DFT results

Y₂VO₈P [I-4m2, #119]; r2SCAN+U; density 4.23 g/cm³; energy above competing phases 6 meV/atom
ZnRu₃P₂ [P-4m2, #115]; r2SCAN; magnetic moment 0.00 μB/atom
NiTa₂C₂ [I4/mmm, #139]; r2SCAN; shear modulus 172 GPa; Young's modulus 429 GPa
AlPdCoMn [F-43m, #216]; r2SCAN; density 7.80 g/cm³; cohesive energy 4.45 eV/atom; states at Fermi level 0.226 per eV per atom
FeYSrO₄ [P4/nmm, #129]; r2SCAN+U; density 5.45 g/cm³; energy above competing phases 55 meV/atom
Ni₁₂EuB₆ [R-3m, #166]; r2SCAN; formation energy -0.37 eV/atom
U2FeP2 [P63/mmc]; r2SCAN; volume 19.1 Å³/atom
MnCdOF₂ [I2₁2₁2₁, #24], start: HSE06; spin-polarised G₀W₀@HSE06 (with PBEsol+U's spin-orbit coupling added); band gap by G0W0 from HSE06 with spin-orbit coupling 3.65 eV; splitting of the conduction edge between the spins by G0W0 from HSE06 with spin-orbit coupling 0.00 eV
GaFeBaO₄ [C2, #5]; r2SCAN+rVV10; formation energy -2.32 eV/atom
BiB₂AsO₆ [P1, #1]; HSE06; theoretical least direct gap 4.60 eV
Bi₂Se₃ [Immm, #71]; r2SCAN+rVV10; volume 30.4 Å³/atom [expt.: Bi2Se3 (R-3m): volume 28.38 Å³/atom (diffraction)]
PuNbO4 [C2/c]; r2SCAN; density 8.45 g/cm³; energy above competing phases -81 meV/atom; cohesive energy 6.77 eV/atom [expt.: density 8.29 g/cm³ (monoclinic)]
CuSrSi₂O₆ [P-1, #2]; r2SCAN+rVV10; largest atomic moment 0.69 μB; magnetisation 0.00 T; lead of parallel spins over the best other order -4 meV per magnetic atom
O'3-NiNaO₂ [C2/m, #12]; r2SCAN; density 4.83 g/cm³; cohesive energy 4.26 eV/atom [expt.: density 4.72 g/cm³ (monoclinic low-temperature form)]
SrF₂ [P4₂/mnm, #136]; HSE06; volume 19.6 Å³/atom [expt.: SrF2 (Fm-3m): volume 15.54 Å³/atom (diffraction)]
CaB₂O₄ [C2, #5]; r2SCAN; density 3.27 g/cm³; cohesive energy 6.58 eV/atom [expt.: CaB2O4 (calciborite, Pccn): density 2.87 g/cm³ (single crystal, X-ray density, X-ray diffraction)]
calcite-type CrBO₃; r2SCAN+rVV10; shear modulus 126 GPa; Young's modulus 318 GPa
Al₂MgS₄ [Fd-3m, #227]; PBE; magnetic moment 0.00 μB/atom
CoS [F-43m, #216]; r2SCAN+rVV10; largest atomic moment 2.45 μB; magnetisation 0.93 T
Ta₂TiC₃ [P6₃/mmc, #194]; r2SCAN; theoretical band gap 0.00 eV
Cu₂GeSe₃ [I-4m2, #119]; r2SCAN; density 5.49 g/cm³; energy above competing phases 117 meV/atom; cohesive energy 3.40 eV/atom; states at Fermi level 0.48 per eV per atom [expt.: Cu2GeSe3 (tetragonal): density 5.46 g/cm³]
RhCsF₄ [C2/c, #15]; r2SCAN; volume 16.4 Å³/atom
Ni₄Fe₈Y [I4/mmm, #139]; r2SCAN; volume 12.8 Å³/atom
AlCoSc [R-3m, #166]; r2SCAN; volume 15.7 Å³/atom